Simulation summary

[our DFT code (PBEsol)] Ru: the Ru(0001) surface with 2 O and 1 H added, structure b42e0d: energy change from the start = -1.00 eV
[r2SCAN] Cs2Zn3S4 (space group Ibam, No. 72): mean atomic volume = 26 Å³ per atom
[the Hubbard-I limit (on PBEsol, with multiplets scaled to measurement)] GdSI (space group Pmmn): valence of the f ion in the Hubbard-I limit = 3, valence-band-to-f charge-transfer energy in the Hubbard-I approximation = 6.1 eV
[r2SCAN] Nb3Os (space group P4/mmm, No. 123): mean atomic volume = 17 Å³ per atom; vs observed: Nb3Os (Pm-3n): volume = 16.79 Å³/atom (diffraction)
[r2SCAN] CeTaC2 (space group C2/m, No. 12): magnetic moment = 0.0 Bohr magnetons per atom
[HSE (33% exact exchange) with charged-cell correction] GaP, doped with 10^16.9 cm⁻³ Mg, grown at 800 °C with anion share 0.5: thermal ionisation energy of the acceptor = 0.0392 eV
[r²SCAN+rVV10] InSnF7 (space group P-1, No. 2): ρ_calc = 5.28 g/cc, cohesive energy (E_coh) = 4.11 eV atom⁻¹
[r²SCAN+rVV10] NiAs-type VS, NSP calculation: mean atomic volume = 13 Å³ per atom; vs observed: VS (P63/mmc): volume = 14.21 Å³/atom (diffraction)
[r²SCAN+rVV10] YO(OH) (space group Pnma): enthalpy of formation = -2.9 eV atom⁻¹
[LDA] Hf2Ni3Ge4 (space group Cmce, No. 64), compare: mixture: DFT-LDA atomic volume = 13.87 Å³ per atom, E_f (LDA) = -0.610 eV atom⁻¹
[r2SCAN] Rh3Ga5Ge2 (space group I-43m): magnetic moment = 0.0 Bohr magnetons per atom
[VASP (PBE, half hole)] H–Si(O)(O)–S–Si–OH dimer under −1% strain: O 1s binding energy shift = 0.27 eV, right-atom Si 2p BE shift = 1.49 eV